Within AM05, K₃F₂Cl (P-3m1) is found to have a theoretical minimum vertical band gap of 4.857 eV. Within LAK, Mg2STe (R3m) (+3% biaxial strain in the (0001) plane) is found to have a theoretical minimum vertical band gap of 2.315 eV. LaNbO4 (I41/a) (+1.6% biaxial strain in the (001) plane, other dimensions held) was studied in WC, where its theoretical minimum vertical band gap equals 3.999 eV. In experiments on unstrained LaNbO4 (monoclinic fergusonite, C2/c), the band gap is 4.35 eV (powder, UV-vis diffuse reflectance). GeHfO₃ (P2₁/m) was studied in TPSSh, where its theoretical minimum vertical band gap equals 3.417 eV. Within B3LYP, ScInAl₂N₄ (R-3m) is found to have a theoretical minimum vertical band gap of 4.027 eV. Within hybrid DFT (HSE06), LaInO₃ (lanthanum indate) (P6₃/mmc) (at 16 GPa) is found to have a theoretical minimum vertical band gap of 4.514 eV. Ge₅Si₃ (Cm) (-2% biaxial strain in the (010) plane) was studied in hybrid DFT (HSE06), where its theoretical minimum vertical band gap equals 1.141 eV, its strain energy equals 10.78 meV per atom and its average in-plane normal stress (+ tensile, − compressive) equals -4.061 GPa. Within HISS, BaBO₃ (P1) (at 3 GPa) is found to have a theoretical minimum vertical band gap of 6.430 eV.